Benchmark for antiperovskite Fe3GaN

### Lattice constant a
| source | value | notes |
|---|---|---|
| experiment | 3.797 Å | powder, X-ray diffraction |
| PBE | 3.793 Å | calculated |